Compound, Space group, Case, Method, Result, expt.
BaRh4As12, Im-3, (100) surface, r²SCAN+rVV10, E_surf 0.88 J/m^2, -
RhLiO2, #227, -, r²SCAN+rVV10, net magnetization 0.00 μB per atom, -
Ta4W5, I4/mmm, (301) surface, r²SCAN, work function φ 4.81 eV, -
Sc2PbI2, #166, -, r²SCAN+rVV10, theoretical density 5.89 g/cm3; energy relative to competing phases -2 meV/atom; cohesive energy (E_coh) 3.93 eV per atom, -
Ca4Sb2S, #122, -, r²SCAN+rVV10, calculated band-gap energy 1.47 eV, -
Bi2GeTe4, R-3m, compare: mixture, BEEF-vdW against the same mixture relaxed again, BEEF-vdW energy relative to the mixture of competing phases 0.0 meV/atom, -
rocksalt ScO, -, -, r²SCAN, incompressibility 193 GPa, -
Ti5ZnSb2, I4/mcm, -, r²SCAN, incompressibility 126 GPa, -
Cu2Li5Ge2, #164, -, r²SCAN, formation enthalpy -0.32 eV per atom, -
zincblende CoO(110) surface, #216, -, r²SCAN, VBM depth below vacuum 4.99 eV, -
OsCd16Hg7Se16S8, #1, -, r²SCAN, formation enthalpy -0.52 eV per atom, -
ZnRh2W, #123, -, r²SCAN, V/N 14.0 Å³/atom, -
Lu2AsTe, #166, -, r²SCAN+rVV10, incompressibility 80 GPa, -
Rh2ZrSi2, #139, -, r²SCAN, theoretical density 7.71 g/cm3; energy relative to competing phases -20 meV/atom; cohesive energy (E_coh) 6.23 eV per atom; electronic density of states at the Fermi level N(E_F) 0.35 per eV per atom, -
Pd5Si2(111) surface, #15, -, r²SCAN, "r2SCAN E_ads(H2, molecular) -0.44 eV", -
Bi2O2S, #58, substitutional F impurity at the O site, "derived from HSE06, and from a hydrogen-like model (on r²SCAN's band mass), and from the study of a defect (r²SCAN, against HSE06's band edges)", formation energy of the ionized donor at the CBM 0.47 eV, -
SrSb2O4, #12, -, HSE, calculated minimum vertical gap between the valence and conduction bands 4.23 eV, -
Cu17Sn2, R-3m, (10-11) surface, r²SCAN, energy of fluorine adsorption with the regularized-restored SCAN (r²SCAN) functional -0.732 eV, -
AsTe, P-3m1, -, r²SCAN+D4, net magnetization 0.00 μB per atom, -
Pd7SrSe16O40, #2, -, HSE06+D3, formation enthalpy -0.74 eV per atom, -
BeGeN2, #33, -, r²SCAN, calculated band-gap energy 4.14 eV, "BeGeN2 (Pmc21): band gap 4.9 eV (powder, diffuse reflectance)"
LaVGe3, P63/mmc, -, GGA-PBEsol, incompressibility 109 GPa, -
Gd2LiS3, #15, -, r²SCAN+rVV10, particle elongation (Gibbs–Wulff construction) 1.002; ECS flatness 1.05; mean specific surface energy of the Wulff polyhedron 0.76 J/m^2; ΔE_f (5 nm particle) -2.023 eV per atom; particle sphericity from the Wulff construction 0.84, -
GaIrHf, #189, -, GGA-PBEsol, mean specific surface energy of the Wulff polyhedron 2.02 J/m^2; ECS flatness 1.257; particle elongation (Gibbs–Wulff construction) 1; particle sphericity from the Wulff construction 0.95; ΔE_f (5 nm particle) -0.586 eV per atom, -
ZnNiSc, #63, -, r²SCAN, mean linear thermal expansion coefficient at 300 K within the full quasi-harmonic approximation (r2SCAN) 12.9 10⁻⁶/K; percentage of the positive CTE contribution offset by negative-Grüneisen modes at 300 K (r2SCAN) 0.00 %, -
Cu6Pt(10-17) surface, #166, -, the study of adsorption in HSE06+D4 (starting from r²SCAN's structures), adsorption energy of hydrogen from HSE06 with the D4 dispersion correction -0.50 eV; HSE06-D4 adsorption energy of CO -1.89 eV; E_ads(H) − E_ads(CO) (HSE06+D4) 1.38 eV, -
NiCa7Sr24O32, #160, -, PBE0, calculated band-gap energy 4.88 eV, -
Ca3Co16MnO32, P1, -, r²SCAN+U, theoretical density 4.62 g/cm3; energy relative to competing phases 91 meV/atom, -
TiV2C2, Immm, (011) surface, GGA-PBEsol, work function φ 3.50 eV, -
Bi4Au2Rb(201) surface, #136, -, r²SCAN+rVV10, E_surf 0.49 J/m^2, -
ZnBa3O4, #62, -, r²SCAN, V/N 17.8 Å³/atom, -
Na3YSi2O7, P63, -, r²SCAN, G 44 GPa; E 111 GPa, -